PBEsol gives InGaAsSb [R3m] (-1% uniaxial deformation along [0001]) a mean ε_trans of 0.274 %. BLYP predicts that TaCr4C5 [R-3m] (spins ferromagnetic) has a net magnetization of 0.00 μB per atom. GW (G₀W₀@PBE) gives InAlB2N4 [P3m1] a calculated band gap E_g of 1.83 eV. PBE predicts that PtAl3 [P2/m] has a D(E) averaged from about 0.2 eV below to about 0.2 eV above E_F of 0.281 states/eV per atom and an average electron speed at the Fermi level of 6.475 10⁵ m/s. Measurements on VC (Fm-3m) find a volume of 9.14 Å³/atom (diffraction). GFN1-xTB (tight binding) predicts that rock-salt VC [Fm-3m] has a cell volume per atom of 8.8 Å³/atom. PBEsol predicts that AgMnO2 [Cmcm] ((001) biaxial strain, ε = +3%) has a unit cell dimension a of 2.975 Å, a unit cell dimension b of 5.630 Å, a c lattice constant of 12.16 Å, a density of 6.354 g cm⁻³, an average nearest-neighbour interatomic distance of 1.979 Å and a shortest center-to-vertex distance in the Ag coordination polyhedron of 2.064 Å. PET-OMat-S (machine-learned potential) gives CoRuAl2 [P4/mmm] a Voigt–Reuss–Hill shear modulus of 102.0 GPa, a Young's modulus (Voigt–Reuss–Hill average) of 257.6 GPa, a single-crystal elastic constant C11 of 275.9 GPa, a single-crystal elastic constant C12 of 118.2 GPa, a single-crystal elastic constant C13 of 133.9 GPa and a single-crystal elastic constant C33 of 303.9 GPa. PW91 gives BaTi3O6 [P4/mmm] a D(E) averaged from about 0.2 eV below to about 0.2 eV above E_F of 0.340 states/eV per atom, a degree of spin polarisation around E_F of 56.27 % and a largest on-site spin moment of 1.544 Bohr magnetons. PBEsol predicts that NbV3O8 [Cmmm] has a net magnetization of 0.33 μB per atom. r²SCAN gives Cs3ZnBr5 [I4/mcm] ((001) biaxial strain, ε = -1.5%) a calculated E_g (direct) of 4.391 eV. SevenNet-0 (machine-learned potential) predicts that BaGdSi4 [Immm] ((010) biaxial strain, ε = +2%) has a cell volume per atom of 22.9 Å³/atom. As measured, unstrained CuGaO2 (Pna21) has a band gap of 1.47 eV (powder, diffuse reflectance absorption edge). r²SCAN predicts that CuGaO2 [Pna21] (-1.5% biaxial strain in the (100) plane) has a calculated E_g (direct) of 0.344 eV. PBEsol predicts that MnCoPtNi [Pmm2] (-0.5% biaxial strain in the (100) plane) has a d_max from Ni to its first coordination shell of 2.650 Å and an out-of-plane strain ε_⊥ for the (100) orientation of 0.319 %. PBEsol predicts that TaVSe5 [I4mm] (external pressure of 1.5 GPa) has a volume change of -3.206 %. rSCAN gives a freestanding sheet of TaSnS3Se a work function Φ of 5.41 eV. r²SCAN gives TiGeO4 [F-43m] (external pressure of 6 GPa) (remark: doubtful: two programs disagree under PBEsol) an average nearest-neighbour interatomic distance of 1.717 Å. PBEsol+U predicts that SnSiO4 [F-43m] has a calculated E_g (direct) of 2.969 eV. rev-vdW-DF2 predicts that Ga2Se2Te [R-3m] (fixed Sb2Se2Te cell) has an average nearest-neighbour interatomic distance of 2.744 Å and a mean distance d_avg of the 6 nearest atoms from the Ga site of 2.875 Å. PET-OMat-S (machine-learned potential) predicts that L10 NiCu (-1% uniaxial deformation along [110]) has an E_strain of 0.319 meV atom⁻¹ and a uniaxial stress (+ tensile, − compressive) of -0.926 GPa. MACE-MPA-0 (machine-learned potential) gives RbKTa2O6 [Amm2] a formation energy from the elements of -2.77 eV atom⁻¹. MACE-MPA-0 (machine-learned potential) predicts that Fe2CuPtB4 [Pm] has a cell volume per atom of 8.9 Å³/atom. PET-MAD-S 1.6 (machine-learned potential) gives GeSiO4 [I-4] ((001) biaxial strain, ε = +0.75%) a cell volume per atom of 15.5 Å³/atom. PBE gives InGaSe3 [C2/m] a cell volume per atom of 26.4 Å³/atom. PBE+U predicts that Li2Eu2Fe15 [R-3m] has a largest on-site spin moment of 6.730 Bohr magnetons.